Computed values

When O3-lithium chromite (spins alternating (0001) planes) is calculated with GGA-PBEsol, the largest atomic spin magnetic moment is 2.392 μB and the energy relative to the FM-initialized state is -1.97 meV per Cr atom. Measurements on LiCrO2 (R-3m) find an ordered moment of 2.68 μB (for Cr, give or take 0.13).

We ran LAK on rhombohedral As2S2Se [R3m] (+0.5% biaxial strain in the (0001) plane) (remark: doubtful) and found that its hole effective mass (harmonic mean over directions) is 0.477 mₑ.

We ran WC on orthorhombic CaRhFeAsP [Imm2] and found that its density of electronic states g(E) within roughly 0.2 eV on either side of the Fermi level is 0.459 states/eV per atom.

We ran LAK on tetragonal Ta5AgIn4 [P4/mmm] (at 8 GPa) and found that its density of electronic states g(E) within roughly 0.2 eV on either side of the Fermi level is 0.485 states/eV per atom.